Calculated properties

DFT (r2SCAN) predicts that K₃O₈Ta (No. 121) has a computed direct gap Eg,dir of 4.039 eV.
DFT (PBE) predicts that CuMnSb (I-4m2) (-2% uniaxial strain along [110]) has a mean ε_trans of 0.808 %.
DFT (PBE) gives MoP₃TaW (No. 156) a density of states within about 0.2 eV of the Fermi energy of 0.449 states/eV per atom.
optB88-vdW predicts that ordered VSe₀.₂₅Te₁.₇₅ (No. 156) (remark: doubtful: it includes the strain energy of another functional's geometry) has a formation enthalpy of -0.3 eV per atom.
DFT (PBE) predicts that ordered Ta₀.₅Nb₀.₅P (No. 44) (remark: doubtful: the gap is so narrow that the bands may be crossed or inverted) has a computed electronic band gap of 0.0 eV.
DFT-LDA gives Si₄TaV (No. 3) (biaxially strained by +1% in the (001) plane) a cell volume per atom of 13 Å³ per atom.
DFT (PBE) gives AgGa₂Li (No. 225) a cell volume per atom of 17 Å³ per atom.
SevenNet-0 (machine-learned potential) gives Cd₂LiPd₂Y₃ (No. 166) a cell volume per atom of 24 Å³ per atom.
Experimentally, unstrained O2Ti (anatase, I41/amd) has a highest zone-centre phonon of 639 cm⁻¹ (powder, Raman). revPBE gives anatase O₂Ti (No. 141) (uniaxial [001] strain of +2%) (remark: without LO-TO splitting) a highest phonon wavenumber at q = 0 (without LO–TO splitting) of 602 1/cm.
DFT (PBEsol) predicts that α-CaF₂ (strained +2.25% in shear between [001] and [110]) has an electron effective mass of 0.55 mₑ.
WC gives ordered Mg₀.₅Cd₀.₅ (No. 156) a computed electronic band gap of 0.0 eV.
DFT (PBE) predicts that LaMgMoO₆Tl (No. 216) has a volumetric mass density of 7.224 g/cc, a mean nearest-neighbor separation of 2.126 Å, a lattice parameter along the a axis of 8.013 Å and an average of the 12 shortest interatomic distances from the Tl site of 2.834 Å.
HSE06@PBE predicts that C₂HfSi (No. 186) has a computed electronic band gap of 1.8 eV.
Experiment gives unstrained CSi (F-43m) a volume of 10.35 Å³/atom (diffraction). PBEsol+D3 predicts that 3C-CSi (No. 216) (biaxially strained by +1.5% in the (001) plane) has a cell volume per atom of 11 Å³ per atom.
DFT (r2SCAN) predicts that cubic BaFeO₃ has an elastic tensor component C44 of 121.2 GPa, a largest single-site spin moment (m_max) of 3.455 μ_B, a Poisson's ratio from the Hill-averaged bulk and shear moduli of 0.248, a longitudinal sound velocity vl (polycrystalline) of 6.647 km s⁻¹, a polycrystalline shear wave velocity of 3.845 km s⁻¹ and a Debye temperature derived from elastic moduli of 551.4 K.
SevenNet-l3i5 (machine-learned potential) gives Ni3Sn-type InTi₃ (remark: without LO-TO splitting) a highest phonon wavenumber at q = 0 (without LO–TO splitting) of 219 1/cm.
GFN1-xTB (tight binding) gives ordered WS₀.₅Se₁.₅ (No. 164) (P3̄m1 configuration, 5% heteroatomic pairs) a cell volume per atom of 18 Å³ per atom.
PET-OMat-S (machine-learned potential) gives NaO₄Zn (No. 10) (ε = +1.5% along [010], all other strain components zero) a strain energy per atom of 0.894 meV atom⁻¹ and a uniaxial tensile stress (negative in compression) of 1.639 GPa.
DFT (PBEsol) gives delta-WN (P-6m2) (+3% biaxial strain in the (0001) plane, other dimensions held) an average Fermi velocity of 6.822 10⁵ m/s, a strain energy per atom of 46.04 meV atom⁻¹ and a ⟨σ∥⟩ (tension positive) of 22.92 GPa.
TPSS predicts that Ca2SnPbO6 (P4/mmm) has a cell volume per atom of 14 Å³ per atom.
DFT-LDA predicts that L21 FeRu₂Sn has a formation enthalpy of 0.1 eV per atom.
DFT (PBE) predicts that CsP₂W₂ (No. 139) (remark: doubtful) has a density of states within about 0.2 eV of the Fermi energy of 0.141 states/eV per atom.
MACE-MPA-0 (machine-learned potential) gives Bi2IrAlO6 (P4/mmm) (remark: without LO-TO splitting) a highest phonon wavenumber at q = 0 (without LO–TO splitting) of 725 1/cm.
GW (G0W0@PBE) predicts that TiSiO4 (Cmmm) (-1% uniaxial strain along [001]) has a computed direct gap Eg,dir of 2.712 eV.
MACE-MPA-0 (machine-learned potential) predicts that CaO₆PbZr₂ (No. 25) has a lowest Γ-point phonon frequency excluding acoustic modes (imaginary reported as negative) of 35.68 1/cm.
LAK predicts that Ga4Al4NP7 (Cm) (remark: doubtful: it includes the strain energy of another functional's geometry) has a formation enthalpy of -0.6 eV per atom.
DFT (PBE) predicts that ordered CdS₀.₅Se₀.₅ (No. 115) (uniaxial [100] strain of -1%) has a computed electronic band gap of 0.7 eV.
PET-OMAD-S (machine-learned potential) predicts that InAlO3 (R3c) (+0.75% uniaxial strain along [1-100]) has a cell volume per atom of 10 Å³ per atom.
PET-MAD-S 1.6 (machine-learned potential) gives B₃N₈V₃ (No. 174) (uniaxial [11̄00] strain of -3%) a strain energy per atom of 6.399 meV atom⁻¹ and a uniaxial tensile stress (negative in compression) of -6.899 GPa.
HSE03 predicts that Ca4As2Se (P-6m2) has a computed electronic band gap of 0.5 eV.
DFT (PBE) gives BiSbSe₃ (No. 9) (+2% equibiaxial strain in (100), other strain components zero) a mean nearest-neighbor separation of 2.712 Å, a minimum first-shell coordination distance d_min of Sb of 2.672 Å and a maximum first-shell bond length around antimony of 2.739 Å.
DFT (r2SCAN) predicts that N₂NbTi (No. 156) has a DOS at EF of 0.671 states/eV per atom and an average Fermi velocity of 3.088 10⁵ m/s.